DFT results

According to DFT (LDA), PbZnAg2S2Te2 (space group Fmm2) has an enthalpy of formation of -0.22 eV atom⁻¹. According to HSEsol, PtRhWV (space group Pmmm) (+3% shear strain between [100] and [001]) has a lowest optical phonon frequency at Γ (imaginary shown as negative) of 115.7 cm-1. According to r2SCAN+D3(BJ), HgIn4As4S (space group R3m) has a mean atomic volume of 27.7 Å3/atom. According to DFT (r2SCAN), heazlewoodite (Ni3S2) has a DOS near EF (about ±0.2 eV) of 0.394 states/eV per atom. According to WC, PdAu (space group Pmma) (on the lattice of AuAg) has a theoretical energy gap of 0.00 eV. At the r2SCAN+SOC level, SnPdPtMg (space group F-43m) (on the lattice of MgPtPdAl) shows a DOS near EF (about ±0.2 eV) of 0.305 states/eV per atom and an average band velocity magnitude at EF of 10.43 10⁵ m/s. According to DFT-PBEsol, Ti2ZrSi2 (space group P4/mbm) (remark: without LO-TO splitting) has a highest optical phonon frequency at Γ of 440 cm-1. According to PBEsol on HSE06 bands with spin–orbit coupling, B3NP2 (space group Imm2) (-1.5% uniaxial strain along [010]) has a spherically averaged electron mobility μn (300 K) of 578.4 cm² V⁻¹ s⁻¹, a longitudinal electron mobility (parallel to stress, 300 K) of 909.0 cm² V⁻¹ s⁻¹, an average μe perpendicular to the stress direction at T = 300 K of 413.1 cm² V⁻¹ s⁻¹ and a 300 K mobility of holes in the loading direction of 149.6 cm² V⁻¹ s⁻¹. At the PET-OMAD-S (machine-learned potential) level, NbWGeSi3 (space group Cm) shows a lowest optical phonon frequency at Γ (imaginary shown as negative) of 152.1 cm-1. At the PET-OMat-S (machine-learned potential) level, ZnMg4Te5 (space group I-4m2) shows a c44 of 17.68 GPa, a Poisson's ratio (Voigt–Reuss–Hill average) of 0.336, a speed of sound (longitudinal, polycrystalline) of 3.660 km s⁻¹, a transverse wave speed cT in a polycrystalline solid of 1.821 km s⁻¹ and a Debye characteristic temperature from elastic data of 188.7 K. At the hybrid DFT (HSE06) level, zinc-blende BAs (+1% biaxial strain in the (110) plane) shows a mean atomic volume of 13.8 Å3/atom. When unstrained BAs (F-43m) is measured, the volume is 13.63 Å³/atom (diffraction). According to optPBE-vdW, Al2PAs (space group P-4m2) has a mean atomic volume of 22.3 Å3/atom. According to hybrid DFT (HSE06), LaCoP (space group I41md) (remark: doubtful: a missing or small moment may come from starting with too little spin, or none; without LO-TO splitting) has a highest optical phonon frequency at Γ of 307 cm-1. At the hybrid DFT (HSE06) level, Cu2MgS2 (space group P-3m1) shows a lattice constant a of 3.800 Å, a c lattice constant of 6.269 Å, a crystal density of 4.566 g/cm^3 and an avg. NN distance rNN of 2.438 Å. At the rigid-ion Morse (force field) level, Zn6TiO8 (space group Fm-3m) (-1.5% uniaxial strain along [111]) shows a strain energy Es of 1.845 meV/atom and a tension-positive uniaxial stress of -3.963 GPa. At the PET-OMat-S (machine-learned potential) level, Al5Cu (space group P2/m) shows an enthalpy of formation of -0.03 eV atom⁻¹. At the hybrid DFT (HSE06) level, Zn4SSe2Te (space group P4/mmm) (remark: doubtful: it includes the strain energy of another functional's geometry) shows an enthalpy of formation of -0.47 eV atom⁻¹. At the DFT (LDA) level, LaH2I (space group R-3m) shows an enthalpy of formation of -1.18 eV atom⁻¹. According to MACE-MPA-0 (machine-learned potential), PbAl4 (space group I4/m) has an enthalpy of formation of 0.23 eV atom⁻¹. At the PET-MAD-S 1.6+D3(BJ) (machine-learned potential) level, ZrO2 (space group P42/nmc) (+1% uniaxial strain along [100]) shows a mean atomic volume of 11.2 Å3/atom. In the lab, unstrained ZrO2 (P42/nmc) shows a volume of 11.16 Å³/atom (diffraction). At the rVV10 level, CO2 (space group P4_2/mnm) (at 4 GPa) shows a lowest optical phonon frequency at Γ (imaginary shown as negative) of 144.5 cm-1. According to DFT (r2SCAN), Sn2Au (space group Pnnm) (+1.5% biaxial strain in the (010) plane) (remark: doubtful) has a strain energy Es of 3.376 meV/atom. At the PET-OMAD-S (machine-learned potential) level, GaPd2ZnSr (space group I-4m2) shows a G_Hill of 21.36 GPa, a VRH Young's modulus of 58.92 GPa, a c11 of 109.1 GPa, a c12 of 52.29 GPa, a c13 of 75.91 GPa and a c33 of 119.6 GPa. According to DFT-PBEsol, Si2CSn (space group Fmm2) (+3.6% biaxial strain in the (001) plane) has a strain energy Es of 27.16 meV/atom and an average in-plane normal stress (+ tensile, − compressive) of 6.321 GPa.